Calculated properties

formula, symmetry, case, theory, remark, result, measured
PbSnSe2, P4/nmm, "(100) surface, 6.5 Å film", HSE06, doubtful: it includes the strain energy of another functional's geometry, γ_surf 0.37 J m-2, -
zinc-blende manganese(II) selenide, F-43m, -, HSE06, -, atomic volume 26.5 Å^3/atom, volume = 24.64 Å³/atom (diffraction)
Sc3CoCu2, Cmmm, "W substituting for Sc (8-fold site), 16.7% W", AM05, -, mean density of states in a window of roughly ±0.4 eV centred on E_F 0.833 states/eV per atom; cell spin magnetic moment 0.000 μ_B; maximum atom-resolved spin moment 0.000 μ_B, -
Ba5Pd2Au, Fmmm, "neutral Pd vacancy, 32-atom cell, from the pure elements", r2SCAN, -, formation enthalpy 1.63 eV, -